First-principles data

orthorhombic B2Na3O6Y (P212121); r2SCAN, at 300 K with vibrations; mean atomic volume at T = 300 K (r²SCAN, lattice vibrations included): 12.42 Å3/atom [observed: B2Na3O6Y (P21/c): volume 12.17 Å³/atom (diffraction)]
Tl2PbSb (P4/nmm); r2SCAN, at 300 K with vibrations; mean atomic volume at T = 300 K (r²SCAN, lattice vibrations included): 31.84 Å3/atom
Tm2Ir9B6 (P6/mmm); r2SCAN, at 300 K with vibrations; mean atomic volume at T = 300 K (r²SCAN, lattice vibrations included): 13.77 Å3/atom
Na2Sr2PbO5 (P-1); r2SCAN, at 300 K with vibrations; mean atomic volume at T = 300 K (r²SCAN, lattice vibrations included): 15.46 Å3/atom
orthorhombic ScZr (Pmmn); r2SCAN, at 300 K with vibrations; mean atomic volume at T = 300 K (r²SCAN, lattice vibrations included): 24.13 Å3/atom
rhombohedral InNaS2 (R-3m); r2SCAN, at 300 K with vibrations; mean atomic volume at T = 300 K (r²SCAN, lattice vibrations included): 21.38 Å3/atom [observed: volume 20.76 Å³/atom (diffraction)]
tetragonal CuIn2LiS4 (I-4); r2SCAN, at 300 K with vibrations; mean atomic volume at T = 300 K (r²SCAN, lattice vibrations included): 22.18 Å3/atom
orthorhombic CaP2Si (P212121); r2SCAN, at 300 K with vibrations; mean atomic volume at T = 300 K (r²SCAN, lattice vibrations included): 21.69 Å3/atom
trigonal Br3Li2Na (P-3m1); r2SCAN, at 300 K with vibrations; mean atomic volume at T = 300 K (r²SCAN, lattice vibrations included): 23.62 Å3/atom
orthorhombic IrSSb (Pca21); r2SCAN, at 300 K with vibrations; mean atomic volume at T = 300 K (r²SCAN, lattice vibrations included): 18.81 Å3/atom [observed: volume 18.23 Å³/atom (diffraction)]
zinc blende SeZn (F-43m); r2SCAN+rVV10, at 300 K with vibrations; mean atomic volume at T = 300 K (r²SCAN, lattice vibrations included): 22.61 Å3/atom [observed: volume 22.76 Å³/atom (diffraction)]
cubic KO6W2 (Fm-3m); r2SCAN, at 300 K with vibrations; mean atomic volume at T = 300 K (r²SCAN, lattice vibrations included): 12.87 Å3/atom
antifluorite Be2C; r2SCAN, at 300 K with vibrations; mean atomic volume at T = 300 K (r²SCAN, lattice vibrations included): 6.86 Å3/atom [observed: volume 6.77 Å³/atom (diffraction)]
tetragonal LaNi2P2 (I4/mmm); r2SCAN, at 300 K with vibrations; mean atomic volume at T = 300 K (r²SCAN, lattice vibrations included): 16.15 Å3/atom [observed: volume 15.47 Å³/atom (diffraction)]
AlB2-type B2Ti; r2SCAN, at 300 K with vibrations; mean atomic volume at T = 300 K (r²SCAN, lattice vibrations included): 8.61 Å3/atom [observed: volume 8.59 Å³/atom (diffraction)]
orthorhombic BaBiIO2 (Cmcm); r2SCAN, at 300 K with vibrations; mean atomic volume at T = 300 K (r²SCAN, lattice vibrations included): 26.03 Å3/atom [observed: volume 24.69 Å³/atom (diffraction)]